* Pb2Ru2Th (I4/mmm): r2SCAN meta-GGA volume 22.9 Å³ per atom
* HfZrTi2O8 (C2/m), -1.5% uniaxial strain along [001]: DFT (PBE) volume 11.7 Å³ per atom
* Fe (I4/mmm): DFT (PBE) volume 10.9 Å³ per atom [experiment: Fe (Im-3m): volume 11.76 Å³/atom (298 K, diffraction)]
* AlIn3P2N2 (Cm): DFT (PBE) volume 19.5 Å³ per atom
* ZrNb5N6 (R32): DFT (PBE) volume 11.1 Å³ per atom
* beta-NaS: SevenNet-l3i5 (machine-learned potential) volume 22.7 Å³ per atom [experiment: NaS (R-3m): volume 26.23 Å³/atom (diffraction)]
* Pt6GeSi2 (P31m), at 4 GPa: PET-MAD-S 1.6 (machine-learned potential) volume 14.8 Å³ per atom
* TiHfPb2O6 (P4mm), biaxial ε_∥ = -2%, (001) plane: PET-OMat-S (machine-learned potential) volume 14.0 Å³ per atom